Calculated properties

At the DFT-r2SCAN level, In₂IrRh (#225) shows a volume of 16.6 Å³/atom.

At the HSE06+D3(BJ) level, thiogallate-type Al₂CdS₄ shows a calculated widest gap near the Fermi level of 3.968 eV and a calculated gap between filled and empty levels of 3.968 eV. When it is measured, the band gap is 3.82 eV (single crystal, 295 K, transmittance and reflectance).

At the DFT-PBEsol level, Zr_Y (q = 0) (6-fold site) in N₄Y₃Zr₂ (#164) (36-atom cell, μi = μi(pure element)) shows a formation energy of 0.12 eV.

According to PET-OMat-S (machine-learned potential), Al₃FeLa₃Si₂ (#189) has a volume of 21.4 Å³/atom.

At the DFT-HSE06 level, Ga₃Mn (#136) (remark: doubtful) shows a calculated band gap of 0.23 eV.

According to DFT-PBEsol, the (110) surface of Fe3Co3Pt2Ni2 (P4mm) (5.9 Å film) has a mean distance to the nearest neighbour of 2.417 Å, a distance between the film's outermost nuclei of 4.121 Å and a shortest distance between two atoms of 2.331 Å.

According to HISS, the (110) surface of CrAl4 (I4/m) (9.1 Å film) (remark: doubtful) has a work function of 4.41 eV.

At the PET-OMat-S+D3(BJ) (machine-learned potential) level, V_Mo (q = 0) (site 2 of 2) in ordered W₀.₂₅Mo₀.₇₅S₂ (#187) (48-atom cell, μi = μi(pure element)) shows a formation energy of 6.64 eV.

At the PET-OMat-S (machine-learned potential) level, the (100) surface plane of BiLa₂N (#129) (9.5 Å thick) shows a surface energy of 0.66 J/m2.

According to r²SCAN+rVV10, Co_V in AlIn₂O₆V (#146) (1 in every 4 substituted) has a net spin moment of the cell of 8 μB and a largest spin moment on one atom of 2.603 μB.

At the DFT-r2SCAN level, S_C (q = 0) in C₂PSV₄ (#187) (cell size N_atoms = 32) shows a density of states within about 0.4 eV of the Fermi level of 0.620 states/eV per atom.

According to DFT-HSE06, the (100) surface plane of PtRhW (#44) (5.5 Å thick) has a calculated band gap of 0.00 eV.